Within PET-MAD-S 1.6 (machine-learned potential), SnCdLi2 (space group F-43m) is found to have a ΔHf of -0.4 eV atom⁻¹.
Within r2SCAN, ZrBaSe2 (space group P6_3/mmc) is found to have a ΔHf of -1.6 eV atom⁻¹.
Within HSE06, AgIrBa2C (space group P4/mmm) (remark: doubtful: it includes the strain energy of another functional's geometry) is found to have a ΔHf of -0.2 eV atom⁻¹.
Within mBEEF, CsSbCl6 (cesium hexachloroantimonate(V)) (space group R-3) is found to have a ΔHf of -1.3 eV atom⁻¹.
Within MS1, InGa2BP4 (space group Cm) is found to have a ΔHf of -0.2 eV atom⁻¹.
half-Heusler HfPtPb (space group F-43m) was studied in r2SCAN, where its ΔHf equals -0.8 eV atom⁻¹.
Au3Pd (space group Pmm2) was studied in SCAN, where its ΔHf equals -0.1 eV atom⁻¹. When Au3Pd (alloy, Fm-3m) is measured, the formation enthalpy is -32 kJ/mol (298 K, direct reaction calorimetry).
Within r2SCAN, Pb5Se4Te (space group R3m) is found to have a ΔHf of -0.5 eV atom⁻¹.
Al3La2Ge (space group P-6m2) was studied in PBEsol, where its ΔHf equals -0.6 eV atom⁻¹.
Within MS0, Zn4SSe2Te (space group Amm2) (remark: doubtful: it includes the strain energy of another functional's geometry) is found to have a ΔHf of -0.6 eV atom⁻¹.
Within HSE06, Sc4Sb3Se (space group Pm-3m) is found to have a ΔHf of -1.3 eV atom⁻¹.
Ag4CdCa (space group F-43m) was studied in r2SCAN-L, where its ΔHf equals -0.2 eV atom⁻¹.
Within PBEsol, InBaGeH (space group P3m1) is found to have a ΔHf of -0.5 eV atom⁻¹.
Within PBEsol, PdMn2Sc3 (space group P4/mmm) is found to have a ΔHf of -0.2 eV atom⁻¹.
Within SCAN+rVV10, AlRbSiO4 (space group I-4) is found to have a ΔHf of -3.1 eV atom⁻¹.
Within TPSS, TaCsOBrCl3 (space group P1) (remark: doubtful: it includes the strain energy of another functional's geometry) is found to have a ΔHf of -1.8 eV atom⁻¹.
TlCsTeSe4 (space group Cm) was studied in r2SCAN, where its ΔHf equals -0.5 eV atom⁻¹.
ZrTiS3Se (space group Cm) was studied in rVV10, where its ΔHf equals -1.5 eV atom⁻¹.
MgLaPd2Ge2 (space group P-3m1) was studied in TM (remark: doubtful: it includes the strain energy of another functional's geometry), where its ΔHf equals -0.8 eV atom⁻¹.
Within PBEsol, MoNbGe4 (space group C2/m) is found to have a ΔHf of -0.3 eV atom⁻¹.
MgCdHg2S4 (space group I-42m) was studied in r2SCAN+SOC (remark: doubtful: it includes the strain energy of another functional's geometry), where its ΔHf equals -0.7 eV atom⁻¹.
Within r2SCAN, Na2Ge2O5 (sodium digermanate) (space group C2/m) is found to have a ΔHf of -1.8 eV atom⁻¹.
BiSrAsO6 (space group P312) was studied in MACE-MPA-0 (machine-learned potential), where its ΔHf equals -1.7 eV atom⁻¹.
Al3Cd5 (space group P4/mmm) was studied in PET-OMat-S (machine-learned potential), where its ΔHf equals 0.1 eV atom⁻¹.
Sr2AlNbO6 (strontium aluminum niobate) (space group I4/m) was studied in HSE06 (remark: doubtful), where its ΔHf equals -3.1 eV atom⁻¹.
Within MACE-MPA-0 (machine-learned potential), La5SbP4 (space group Immm) is found to have a ΔHf of -1.5 eV atom⁻¹.
Sc3ZnAl2 (space group P4/mmm) was studied in r2SCAN, where its ΔHf equals -0.5 eV atom⁻¹.
AlGa3N4 (space group Pmm2) was studied in r2SCAN, where its ΔHf equals -0.9 eV atom⁻¹.
Ga4Ti2Lu (space group I4/mmm) was studied in r2SCAN, where its ΔHf equals -0.6 eV atom⁻¹.
Within HSE06, GaAl3Pt4Ge4 (space group P-43m) is found to have a ΔHf of -0.7 eV atom⁻¹.
C5N4 (space group R3c) was studied in PBEsol+D3(BJ), where its ΔHf equals 0.7 eV atom⁻¹.
Ni3LaSi (space group P4mm) was studied in PBEsol, where its ΔHf equals -0.5 eV atom⁻¹.